Simulation summary

MACE-MPA-0+D3(BJ) (machine-learned potential) gives O8 Si3 Sn1 [P3m1] a volume per atom of 19.6 A^3/atom.
DFT (PBE) gives CuNiRh2F12 [P-1] a maximum site-projected spin moment of 1.723 Bohr magnetons.
DFT (PBE) predicts that KH [Fm-3m] has a theoretical band gap Eg of 3.43 eV.
DFT (PBEsol) predicts that 2H-copper(I) gallium oxide has a volume per atom of 10.9 A^3/atom. Experimentally, CuGaO2 (R-3m) has a volume of 11.32 Å³/atom (diffraction).
RPBE+U predicts that HfZrTi2O8 [I-4m2] has a volume per atom of 12.9 A^3/atom.
PET-MAD-S 1.6 (machine-learned potential) gives B20 CoSi [P213] a volume per atom of 10.5 A^3/atom.
DFT (r2SCAN) gives Cl1 Cs2 F1 [R-3m] (biaxial ε∥ = +1.2%, (0001) plane) an energy relative to the unstrained structure of 0.507 meV atom⁻¹ and an average in-plane stress (tensile positive) of 0.269 GPa.
DFT (PBE) predicts that calcium lead platinum oxide (CaPbPt3O8) [R3m] has a volume per atom of 14.3 A^3/atom.
WC predicts that intermetallic Cu2InSn [P4/mmm] (keeping the Ag2InSn lattice) has a mean Fermi speed of 10.67 10⁵ m/s.
DFT (LDA) gives CaCo2O4 [Fd-3m] a total energy with respect to the Pnma structure of 107.6 meV atom⁻¹.
DFT (LDA) predicts that trizinc diantimonide [Pn-3m] has a volume per atom of 23.2 A^3/atom.
HSE06@PBE predicts that Ge1 O6 Si2 [C2] (+3% [100] uniaxial strain) has a theoretical minimum direct band gap of 6.585 eV.
SevenNet-0 (machine-learned potential) gives RbLiTa2O6 [P4/mmm] a volume per atom of 13.0 A^3/atom.
DFT (PBE) gives zirconium titanate [I-4m2] ((001) plane strained biaxially by +1.6%, remaining dimensions unchanged) an energy relative to the unstrained structure of 7.981 meV atom⁻¹ and an average in-plane stress (tensile positive) of 6.236 GPa.
PBE+D3(BJ) gives titanium zirconium sulfide (TiZrS4) [P3m1] a unit-cell parameter a of 3.515 Å, a lattice parameter c of 11.43 Å, a crystal density of 3.631 g/cm3, an average nearest-neighbour interatomic distance of 2.488 Å, a d_min(Ti–first shell) of 2.442 Å and a maximum first-shell Ti–neighbour separation r_max of 2.447 Å.
DFT (PBE) predicts that ruthenium germanide (RuGe) [F-43m] (remark: doubtful: it includes the strain energy of another functional's geometry) has a formation energy of 0.55 eV per atom.